Computed values

With CHGNet 0.3.0+D3(BJ) (machine-learned potential), we obtain for BPS4 (I222) (+3.6% biaxial strain in the (001) plane, other dimensions held) (remark: doubtful: it relaxed to a cell whose proportions differ from the given one's by over 8%) an energy relative to the unstrained cell of 3.457 meV/atom and a mean in-plane stress, positive in tension of 0.820 GPa.
Calculations on InAl2P2As (P3m1) with PBEsol yield a lattice constant a of 4.015 Å, a lattice constant c of 9.820 Å, a density of 3.703 g/cm³ and a mean distance to the nearest neighbour of 2.402 Å.
Calculations on InRbS2 (I4/mcm, No. 140) with r2SCAN yield a static dielectric constant of 7.7.
In the lab, Ga2Pt (Fm-3m) shows a volume of 17.21 Å³/atom (diffraction). With vdW-DF-cx, we obtain for fluorite-type Ga2Pt a volume of 17.8 Å³ per atom.
With PBEsol, we obtain for ordered W1.5Mo0.5Ru (Amm2, No. 38) (at 8 GPa) a longest distance from Ru to its first shell of neighbours of 2.815 Å and a change in volume of -2.416 %.
Experimentally, Ir2Th (Fd-3m) has a band gap of 0 eV (a metal, no gap). Calculations on cubic Laves phase Ir2Th with r²SCAN+rVV10 yield a calculated band gap of 0.00 eV.
Calculations on PtHfS4 (P2/m, No. 10) with LDA (remark: doubtful: it includes the strain energy of another functional's geometry) yield a formation energy of -1.02 eV per atom.
Calculations on ReMoTe4 (P-6m2, No. 187) with PET-OMat-S (machine-learned potential) (remark: doubtful: it includes the strain energy of another functional's geometry) yield a formation energy of -0.05 eV per atom.
Calculations on PbSiGe2 (Pmm2) with AM05 yield a formation energy of 0.24 eV per atom.
With LDA, we obtain for ordered In0.75Ga0.25Se (Pm, No. 6) a calculated smallest direct gap of 0.206 eV.
Calculations on NaAs (P212121) with PBE0@PBE (remark: doubtful: the cell may not be fully relaxed) yield a calculated band gap of 1.71 eV.
Calculations on Ti2AlCuO6 (R3, No. 146) (-0.75% biaxial strain parallel to (0001)) with r2SCAN yield a volume of 9.7 Å³ per atom.
With LDA, we obtain for ZnCo6GeC2 (P4/mmm, No. 123) a density of states within about 0.2 eV of the Fermi level of 0.564 states/eV per atom.
Calculations on Ti4Hf3N7 (Immm, No. 71) with vdW-DF2 yield a density of states within about 0.4 eV of the Fermi level of 0.403 states/eV per atom.
Calculations on ordered Ge0.75Si0.25O2 (Cc, No. 9) with PBE yield a density of 5.561 g/cm³, a mean distance to the nearest neighbour of 1.845 Å, a lattice constant a of 5.711 Å, a lattice constant b of 17.72 Å, a lattice constant c of 5.257 Å and a β of the conventional cell of 122.9 °.
Experiment gives NbNO (P21/c) a volume of 10.65 Å³/atom (diffraction). Calculations on baddeleyite-type NbNO (P21/c) with PBEsol yield a volume of 10.5 Å³ per atom.